Simulation summary

| Crystal | Symmetry | System | Theory | Remark | Result | lab value |
|---|---|---|---|---|---|---|
| NiMgZn2 | P4/mmm | - | PET-OMat-S (machine-learned potential) | - | B0 83 GPa | - |
| Hf₂SrBaO₆ | P4/mmm, tetragonal | +2% uniaxial deformation along [001], cell otherwise fixed | AM05 | doubtful | harmonic mean of the directional hole effective masses 1.237 mₑ | - |
| Sn2GeSi | Pmm2 | +1.5% biaxial strain in the (100) plane, other dimensions held | GFN1-xTB (tight binding) | - | strain energy 5.845 meV per atom; average of the two in-plane principal stresses (tension taken as positive) 2.135 GPa | - |
| LaYTe6 | Amm2 | +2.4% biaxial strain in the (001) plane | optB88-vdW | doubtful | D(E) averaged from about 0.2 eV below to about 0.2 eV above EF 0.313 states/eV per atom | - |
| Ti₂SrBaO₆ | P4/mmm, tetragonal | +1.5% uniaxial deformation along [001], cell otherwise fixed | GGA-PBE | - | strain energy 2.248 meV per atom; uniaxial stress (tension positive) 4.082 GPa | - |
| Na₆Cl₅Br | Cmmm, orthorhombic | under biaxial strain of -1.5% in the (010) plane, other dimensions fixed | PBE0@PBE | - | calculated direct gap Eg,dir 6.928 eV | - |
| Ti₂ZrBa₃O₉ | Amm2, orthorhombic | ε_[100] = -3%, uniaxial | GGA-PBE | - | strain energy 7.207 meV per atom; uniaxial stress (tension positive) -5.240 GPa | - |
| ReSTe | F4̄3m, cubic | [001], [110] shear strain component = +1.5% | GGA-PBE | doubtful: the gap is so narrow that the bands may be crossed or inverted | calculated bandgap 0.02 eV | - |
| MoWN₂ | P3̄m1, trigonal | - | PET-OMAD-S (machine-learned potential) | - | elastic stiffness constant C44 296.5 GPa | - |
| AlInCu₂O₄ | P3̄m1, trigonal | ε_[11̄00] = +3.6%, uniaxial | r²SCAN | - | calculated bandgap 1.02 eV | - |
| NiRu₃Y₂ | R3̄m, rhombohedral | (112̄0) biaxial strain, ε = +2% | GGA-PBEsol | - | cell parameter a 5.233 Å; unit cell dimension c 13.10 Å; volumetric mass density 8.845 g/cm3; ⟨dNN⟩ 2.722 Å; smallest first-neighbour distance of nickel 2.637 Å; maximum distance from Ni to its first-shell neighbors 2.663 Å | - |
| ZrHfN₂F₂ | P4̄m2, tetragonal | ε_[110] = +1%, uniaxial | GGA-PBEsol | - | ⟨ε⊥⟩ -0.182 % | - |
| Zn₂SiO₄ phase II | - | [110], [001] shear strain component = +4.5% | PBE+D3(BJ) | - | calculated bandgap 2.70 eV | unstrained Zn2SiO4 (willemite, R-3): band gap 5.4 eV |
| ZnCaAsF | P6̄m2, hexagonal | at 6 GPa | HSEsol | - | calculated direct gap Eg,dir 2.776 eV | - |
| NiCo₇Fe₂ | P3m1, trigonal | (0001) biaxial strain, ε = +1.5% | SevenNet-l3i5 (machine-learned potential) | - | V/N 10.5 Å³ per atom | - |
| Ti₆HfN₇ | C2/m, monoclinic | -2.4% uniaxial deformation along [001], cell otherwise fixed | revPBE | - | D(E) averaged from about 0.4 eV below to about 0.4 eV above EF 0.392 states/eV per atom | - |
| WNb | Pm3̄m, cubic | - | LDA | - | V/N 16.2 Å³ per atom | - |
| In₈P₇As | R3, rhombohedral | ε_[0001] = -1.2%, uniaxial | r²SCAN | - | cell parameter a 10.30 Å; unit cell dimension c 12.40 Å; volumetric mass density 5.293 g/cm3; ⟨dNN⟩ 2.535 Å; smallest first-neighbour distance of arsenic 2.594 Å; maximum distance from As to its first-shell neighbors 2.679 Å | - |
| B2NP | P-6m2 | - | GGA-PBEsol | - | calculated bandgap 0.00 eV | - |
| SiO₂ | P6₂22, hexagonal | ε_[0001] = +1%, uniaxial | r²SCAN | - | calculated direct gap Eg,dir 6.432 eV | unstrained SiO2 (P42/mnm): optical gap 8.75 eV (single crystal, 290 K, optical absorption threshold) |
| cubic SrRuO3 | Pm-3m | at 7.5 GPa | GGA-PBEsol | doubtful | magnetization M 0.21 μB per atom | SrRuO3 (orthorhombic distorted perovskite (GdFeO3 type), Pnma) at ambient pressure: saturation moment per atom 0.28 μB (high-field magnetization) |
| HfGeSiO₆ | P2, monoclinic | - | GGA-PBE | - | volumetric mass density 3.770 g/cm3; ⟨dNN⟩ 1.705 Å; cell parameter a 5.360 Å; unit-cell parameter b 6.138 Å; unit cell dimension c 5.652 Å; β (conventional cell) 117.3 ° | - |
| Si₂GeO₆ | C2, monoclinic | ε_[010] = +0.5%, uniaxial | HSE06@PBE | - | calculated direct gap Eg,dir 6.777 eV | - |
| M'-YTaO4 | P2/c | +2% biaxial strain in the (010) plane, other dimensions held | GGA-PBEsol | doubtful: the result may have an error that comes from the set-up or the analysis | electron effective mass m* 1.84 mₑ | - |